{"compound": "Ga6PAs2Sb3", "space_group": "Pm, No. 6", "method": "GGA-PBEsol", "volume per atom [Å³/atom]": 25.1}
{"compound": "SnCdS2", "space_group": "P4/mmm, No. 123", "method": "DFT-LDA", "volume per atom [Å³/atom]": 21.1}
{"compound": "ordered CdSn0.5Ge0.5O3", "space_group": "R3, No. 146", "system": "P = 4 GPa", "method": "PET-OMAD-S (machine-learned potential)", "volume per atom [Å³/atom]": 11.1}
{"compound": "RhCo3", "space_group": "P-6m2, No. 187", "method": "SCAN", "volume per atom [Å³/atom]": 11.5}
{"compound": "antifluorite Rb2S", "space_group": "Fm-3m", "system": "at 1 GPa", "expt.": "Rb2S (Fm-3m) at ambient pressure: volume = 37.31 Å³/atom (diffraction)", "method": "PBE+D3(BJ)", "volume per atom [Å³/atom]": 36.2}
{"compound": "ordered Sn0.125Ge0.75Si0.125", "space_group": "P3m1, No. 156", "method": "DFT-LDA", "volume per atom [Å³/atom]": 23.2}
{"compound": "Co2IrSi6", "space_group": "P-3m1, No. 164", "method": "PET-OMat-S (machine-learned potential)", "volume per atom [Å³/atom]": 13.8}
{"compound": "PbTiCSe", "space_group": "R3m, No. 160", "system": "under biaxial strain of -1.5% in the (0001) plane", "method": "rev-vdW-DF2", "volume per atom [Å³/atom]": 24.1}
{"compound": "ZrGe", "space_group": "Fm-3m", "method": "SCAN", "volume per atom [Å³/atom]": 20.0}
{"compound": "calcite-type cobalt carbonate", "expt.": "volume = 9.39 Å³/atom (diffraction)", "method": "GGA-PBE", "volume per atom [Å³/atom]": 9.5}
{"compound": "Ta", "space_group": "Fm-3m", "expt.": "Ta (P-421m): volume = 18.44 Å³/atom (295 K, diffraction)", "method": "GGA-PBEsol", "volume per atom [Å³/atom]": 18.2}
{"compound": "K4PtNi", "space_group": "R-3m", "system": "+2% uniaxial strain along [1-100]", "method": "PET-OMat-S (machine-learned potential)", "volume per atom [Å³/atom]": 38.6}
{"compound": "TiGeSi2O8", "space_group": "Immm, No. 71", "system": "under biaxial strain of +2% in the (100) plane", "method": "MACE-MPA-0 (machine-learned potential)", "volume per atom [Å³/atom]": 9.3}
{"compound": "fluorite-type platinum dialuminide", "expt.": "volume = 17.20 Å³/atom (diffraction)", "method": "GGA-PBE", "volume per atom [Å³/atom]": 17.5}
{"compound": "ordered In0.2Ga0.8N", "space_group": "Imm2, No. 44", "method": "GGA-PBE", "volume per atom [Å³/atom]": 12.5}
{"compound": "fluorite-type tin dioxide", "expt.": "SnO2 (P42/mnm): volume = 11.92 Å³/atom (diffraction)", "method": "rigid-ion Morse (force field)", "volume per atom [Å³/atom]": 10.9}
{"compound": "Ti2TaPd3Ge3", "space_group": "Amm2, No. 38", "method": "PET-OMat-S (machine-learned potential)", "volume per atom [Å³/atom]": 15.9}
{"compound": "TaVO5", "space_group": "Pm, No. 6", "expt.": "TaVO5 (Pnma): volume = 16.19 Å³/atom (diffraction)", "method": "PET-MAD-S 1.6 (machine-learned potential)", "volume per atom [Å³/atom]": 12.4}
{"compound": "copper", "expt.": "volume = 11.60 Å³/atom (diffraction)", "method": "DFT-LDA", "volume per atom [Å³/atom]": 11.1}
{"compound": "ScInAlN3", "space_group": "P3m1, No. 156", "method": "PET-OMat-S (machine-learned potential)", "volume per atom [Å³/atom]": 11.0}
{"compound": "K3CuCr2O8", "space_group": "P-3m1", "method": "SevenNet-0 (machine-learned potential)", "volume per atom [Å³/atom]": 15.5}
{"compound": "SnZrO3", "space_group": "Pm-3m, No. 221", "system": "starting from the Pm-3m structure", "method": "RPBE", "volume per atom [Å³/atom]": 14.8}
{"compound": "FeCoNi2", "space_group": "Pmm2, No. 25", "system": "uniaxial strain ε = -0.5% along [001]", "method": "MEAM (force field)", "volume per atom [Å³/atom]": 11.2}
{"compound": "CaSrRu2O6", "space_group": "Imm2", "method": "revPBE", "volume per atom [Å³/atom]": 12.4}